First-principles data

r2SCAN meta-GGA run on TiVRe2 [Fm-3m] finished: bulk elastic modulus = 273 GPa
r2SCAN+rVV10 run on Tm₂TeS₂ [Immm] finished: formation enthalpy = -2.15 eV atom⁻¹
r2SCAN+rVV10 run on 3R-NbSe₂, neutral selenium vacancy defect finished: vacancy-induced change in total magnetic moment = -8.18 μB
r2SCAN meta-GGA run on Nb2FeCo3 [P63/mmc], (10-10) surface finished: work function Φ = 4.15 eV
r2SCAN meta-GGA run on A15 Ta3Au [Pm-3n] (remark: the magnetic order is undecided) finished: magnetic moment = 0.11 μB per atom
the study of a defect (r2SCAN, against HSE06's band edges) run on SnNbO₄ [Cm], lithium in an interstitial position finished: E_form (mid-gap Fermi level, growth conditions favoring the defect) = 0.29 eV, interstitial formation energy at mid-gap (elemental reference) = -2.05 eV
r2SCANh run on Cu₂Mg₂₈AlSbO₃₂ [Cmmm] finished: computed band-gap energy = 2.39 eV
r2SCAN meta-GGA run on Zr₅C₄ [R3̄m], dilute Au impurity finished: enthalpy of dissolution per Au atom = 1.30 eV, dissolution energy of gold at saturation = 2.53 eV, lattice volume change per dissolved gold atom = 14.0 Å^3
the study of adsorption in HSE06+D4 (starting from r2SCAN+rVV10's structures) run on (011)-oriented Zr₃PtC surface [Cmcm] finished: HSE06-D4 adsorption energy of CO = -3.11 eV
r2SCAN+rVV10 run on (112̄1)-oriented AlB2-type YB₂ surface finished: surface energy per unit area = 2.11 J/m^2
r2SCAN meta-GGA run on Zr5Sn3Si [P63/mcm] finished: modulus of rigidity = 80 GPa, modulus of elasticity = 195 GPa
rev-vdW-DF2 run on Sr₂IrZn [R3m] finished: formation enthalpy = -0.32 eV atom⁻¹
r2SCAN meta-GGA run on Nowotny–Juza LiZnP finished: V/N = 15.5 A^3/atom; vs experiment: volume 16.08 Å³/atom (diffraction)
HSE06+D3 run on CdAl₄Sb₄S [R3m] finished: magnetic moment = 0.00 μB per atom
HSE06 hybrid DFT run on Tm₃Al₅O₁₂ [Ia3̄d] (remark: 4f levels left out) finished: computed E_g^dir = 6.57 eV
DFT (PBEsol) run on Ni₈Si [I4/mmm] finished: modulus of rigidity = 98 GPa, modulus of elasticity = 258 GPa
the study of adsorption in HSE06+D4 (starting from r2SCAN's structures) run on (001)-oriented InAsTe₃ surface [Cm], slab: large (remark: on one of two sides that nearly tie; at this coverage) finished: energy of adsorption of hydrogen from D4-corrected HSE06 = -0.33 eV
r2SCAN meta-GGA run on VMo4Si3 [I4/mcm], (111) surface finished: surface energy per unit area = 2.66 J/m^2
r2SCAN meta-GGA run on Ca₂NiPtP₂ [Pmc2₁], magnesium in an interstitial position finished: binding energy (BE) of one additional Mg atom = -1.55 eV, intercalation voltage for one added Mg atom = -0.77 V, effective volume of one added magnesium atom = 11.2 Å^3, Δμ_tot of the cell upon incorporation of a single Mg atom = 0.00 μB
HSE06 hybrid DFT run on CaAl₂Se₄ [Fddd] finished: computed E_g^dir = 3.91 eV, density ρ = 3.84 g/cc, energy relative to competing phases = -20 meV per atom
r2SCAN meta-GGA run on Ra2Mg16In [R3m] finished: V/N = 27.1 A^3/atom
r2SCAN meta-GGA run on Zr₃PdGa₃ [Cmcm] finished: computed band-gap energy = 0.00 eV
r2SCAN meta-GGA run on (101̄0)-oriented Ba₃MoN₃ surface [P6₃/m] finished: surface energy per unit area = 0.61 J/m^2
HSE06 hybrid DFT run on TlBiO₃ [R3c] finished: computed band-gap energy = 2.75 eV
r2SCAN+rVV10 run on LiCe3Se4 [Pm-3m] (remark: the magnetic order is undecided) finished: magnetic moment = 0.44 μB per atom
r2SCAN meta-GGA run on GdMgAu [P6̄2m] finished: formation enthalpy = -0.69 eV atom⁻¹
r2SCAN+rVV10 run on SrCdSbH [P3m1], (01-13) surface finished: surface energy per unit area = 0.71 J/m^2
r2SCAN meta-GGA run on ZrAgIn₂ [P4/mmm] finished: bulk elastic modulus = 96 GPa
r2SCAN+rVV10 run on AsSeS₅ [P1] finished: formation enthalpy = 0.02 eV atom⁻¹
r2SCAN meta-GGA run on (110)-oriented BiCu₂O₄ surface [I4₁/a] finished: surface energy per unit area = 0.88 J/m^2
r2SCAN+rVV10 run on Au₃Pb₂ [P3̄m1] finished: magnetic moment = 0.00 μB per atom
r2SCAN meta-GGA run on (210)-oriented PdHg surface [P2₁3] finished: work function Φ = 4.56 eV